Sr7Sn23Sb2O32 (space group P1) was studied in HSE06, where its formation energy equals -1.57 eV per atom.

Within r²SCAN, orthorhombic Ag3Sn is found to have a formation energy of 0.02 eV per atom. Experimentally, Ag3Sn (Pmmn) has a formation enthalpy of -18.76 kJ/mol, or -0.04862 eV/atom (298.15 K, solid-state EMF at 327-427 K).

Na2Sr3NdCuZn4Si5 (space group R3m) was studied in r2SCAN+rVV10, where its formation energy equals -0.43 eV per atom.

W2Te3Se (space group Pmn21) was studied in r2SCAN+rVV10, where its formation energy equals -0.23 eV per atom.

Within r²SCAN, K2Mo3Te4 (space group Pm-3m) is found to have a formation energy of -0.55 eV per atom.

Within r²SCAN, SrC2 (space group P42/mmc) is found to have a formation energy of -0.02 eV per atom. Experimentally, SrC2 (tetragonal, I4/mmm) has a formation enthalpy of -84 kJ/mol.

WTc3C2 (space group P63/mmc) was studied in r²SCAN, where its formation energy equals -0.06 eV per atom.

BaBeO2 (space group Fmmm) was studied in r²SCAN, where its formation energy equals -2.79 eV per atom.